How well do first-principles methods describe GdRh (Pm-3m)?

Formation energy: experiment: -140 kJ/mol, or -0.75 eV/atom (formation enthalpy, 298 K, high temperature calorimetry); -144.8 kJ/mol, or -0.7504 eV/atom (formation enthalpy, powder, direct synthesis calorimetry) | calculated: rev-vdW-DF2 -0.788 eV/atom; PBE -0.764 eV/atom; r2SCAN+rVV10 -0.775 eV/atom; r2SCAN -0.776 eV/atom; BLYP -0.896 eV/atom; B3LYP -1.033 eV/atom; vdW-DF3-opt2 -0.787 eV/atom; LDA -0.758 eV/atom; HSE06 -0.887 eV/atom; PBE0 -0.918 eV/atom; PBE+D3 -0.784 eV/atom; HSEsol -0.883 eV/atom; PBEsol -0.739 eV/atom; r2SCAN+D3 -0.79 eV/atom
Volume: experiment: 20.27 Å³/atom (diffraction) | calculated: revPBE+D3 19.55 Å³/atom; RPBE 21.38 Å³/atom; vdW-DF-cx 19.86 Å³/atom; LAK 22.08 Å³/atom; HSE06 20.66 Å³/atom; BEEF-vdW 21.24 Å³/atom; LDA 19.1 Å³/atom; r2SCAN 20.48 Å³/atom; optB86b-vdW 20.18 Å³/atom; rev-vdW-DF2 20.27 Å³/atom; MACE-MPA-0 (a learned potential that was trained on PBE), at its own relaxed structure and not DFT's 20.67 Å³/atom; PBE0 20.73 Å³/atom; PBEsol 19.73 Å³/atom; HSE06+D3 19.41 Å³/atom
Lattice constant a: experiment: 3.44 Å (CsCl type) | calculated: rev-vdW-DF2 3.435 Å; r2SCAN 3.447 Å; revPBE 3.487 Å; LDA 3.368 Å; AM05 3.405 Å; PBEsol 3.405 Å; PBE0 3.461 Å; BLYP 3.52 Å; PBE 3.463 Å; HSEsol 3.418 Å; HSE06 3.457 Å; RPBE 3.497 Å; optB86b-vdW 3.43 Å; optB88-vdW 3.452 Å
Debye temperature: experiment: 198 K (CsCl type, polycrystal, calorimetric, heat pulse calorimetry) | calculated: HSEsol 221 K; revPBE 205 K; PBEsol 194 K; vdW-DF-cx 199 K; optB88-vdW 196 K; r2SCAN 216 K; r2SCAN+rVV10 218 K; PBE 196 K; LAK 250 K; RPBE 205 K; LDA 199 K; PBE+D3 201 K; HSE06 230 K; PBE0 247 K